First-principles data

LiAlSe2O8 (C2/m) was studied in MS-PBEl, where its calculated smallest direct gap equals 3.693 eV.

Within HSE, GaAl2As3 (P3m1) (+2% biaxial strain in the (10-10) plane, other dimensions held) is found to have a calculated smallest direct gap of 1.694 eV.

Y$_3$CuSnS$_7$ (P6$_3$, #173) (biaxially strained by +3% in the (0001) plane) was studied in HSE12s, where its calculated smallest direct gap equals 2.971 eV.

Within HSE, SnGeSi$_6$ (Cm, #8) is found to have a calculated smallest direct gap of 1.097 eV.

Within GW (G0W0@PBE), Ca2PbBr6 (C2/m) (-1.2% biaxial strain in the (001) plane) is found to have a calculated smallest direct gap of 5.069 eV.

Within HSE, TaFeIrZn (F-43m) (remark: doubtful) is found to have a calculated smallest direct gap of 1.179 eV.

Within HSE, Ag2In2SeS3 (C2) (+1.5% biaxial strain in the (001) plane) is found to have a calculated smallest direct gap of 1.357 eV, an energy relative to the unstrained cell of 2.274 meV/atom and a mean in-plane stress, positive in tension of 0.944 GPa.

Within RS-DDH, MgHgSe2 (P-4m2) (+3.6% biaxial strain in the (001) plane) is found to have a calculated smallest direct gap of 1.320 eV.

Within GGA-PBEsol, SiGe (P63mc) (+1% biaxial strain in the (10-10) plane, other dimensions held) is found to have a calculated smallest direct gap of 0.549 eV.

Within MN15, Al$_2$Sn$_4$O$_{11}$ (P-1, #2) is found to have a calculated smallest direct gap of 5.405 eV.

Al$_4$SbAs$_3$ (P2$_1$, #4) was studied in HISS, where its calculated smallest direct gap equals 1.004 eV.

Within HSE, LuScAs$_2$O$_8$ (I-4m2, #119) is found to have a calculated smallest direct gap of 6.022 eV.

Sr$_2$TiPbO$_6$ (Fm-3m, #225) was studied in r²SCAN, where its calculated smallest direct gap equals 2.469 eV.

rock-salt YN (Fm-3m) (+1% biaxial strain in the (001) plane) was studied in r²SCAN, where its calculated smallest direct gap equals 0.982 eV. Experiment gives unstrained YN (Fm-3m) a smallest direct gap of 1.45 eV (powder, optical absorption edge).

zinc-blende AlP (F-43m, #216) (biaxially strained by +0.5% in the (110) plane) was studied in r²SCAN, where its calculated smallest direct gap equals 3.830 eV. As measured, unstrained AlP (F-43m) has a smallest direct gap of 3.62 eV.

Within sX-LDA, Ga$_4$P$_2$AsSb (P-4m2, #115) is found to have a calculated smallest direct gap of 0.849 eV.

Within HSE, LaPtBiO$_6$ (P312, #149) is found to have a calculated smallest direct gap of 3.422 eV and a hole mass (harmonic mean over directions) of 1.993 m_e.

In$_3$AlO$_6$ (P-6m2, #187) was studied in GW (G0W0@HSE06), where its calculated smallest direct gap equals 3.761 eV.

Tl2Ga2SSe3 (R3m) was studied in HSE06+D3(BJ), where its calculated smallest direct gap equals 0.727 eV and its hole mass (harmonic mean over directions) equals 0.356 m_e.

Within r2SCAN0, HfZrGe$_2$O$_8$ (Cmmm, #65) is found to have a calculated smallest direct gap of 4.353 eV.

Mg$_3$ZnO$_4$ (Cmmm, #65) (biaxially strained by +3.6% in the (001) plane) was studied in r²SCAN, where its calculated smallest direct gap equals 3.735 eV.

Within HLE17, InVO$_4$-V is found to have a calculated smallest direct gap of 1.717 eV.

Cd3ZnO4 (Pm) (+3.6% shear strain between [001] and [010]) was studied in HSE, where its calculated smallest direct gap equals 1.067 eV. Experimentally, unstrained Cd3ZnO4 (alloy, Fm-3m) has an optical gap of 2.8 eV.

PdO$_2$ (P6$_3$mc, #186) ((0001) plane strained biaxially by +1.5%, remaining dimensions unchanged) was studied in HSE06+D3(BJ), where its calculated smallest direct gap equals 2.884 eV.

Within HSE, Be2CdHgSe4 (I-4) is found to have a calculated smallest direct gap of 2.234 eV.

stannite Cu2ZnGeSe4 (I-42m) (+1.8% shear strain between [001] and [100]) was studied in CAM-B3LYP, where its calculated smallest direct gap equals 3.374 eV, its energy relative to the unstrained cell equals 1.010 meV/atom and its shear stress equals 0.804 GPa. Experimentally, unstrained Cu2ZnGeSe4 (I-4) has a band gap of 1.38 eV (powder, diffuse reflectance).

Within GW (G0W0@HSE06), CuBS2 (I-42d) (+3% biaxial strain in the (110) plane, other dimensions held) is found to have a calculated smallest direct gap of 2.939 eV. As measured, CuBS2 (I-42d) has an optical gap of 3.61 eV (at an unstated temperature, by diffuse reflectance, on a powder).

Within HSE, Lu$_3$GaAlN$_5$ (I4mm, #107) is found to have a calculated smallest direct gap of 1.197 eV and a hole mass (harmonic mean over directions) of 0.327 m_e.

Within TASK, KZnP (P6$_3$/mmc, #194) is found to have a calculated smallest direct gap of 2.646 eV.

Al$_2$ZrO$_5$ (Cmcm, #63) (biaxially strained by +1% in the (001) plane) was studied in sX-LDA, where its calculated smallest direct gap equals 6.441 eV.

RbCsCaH$_4$ (I4mm, #107) was studied in rev-vdW-DF2, where its calculated smallest direct gap equals 3.043 eV.

Cd$_2$HgBe$_2$Te$_5$ (R3m, #160) was studied in HSE, where its calculated smallest direct gap equals 1.468 eV.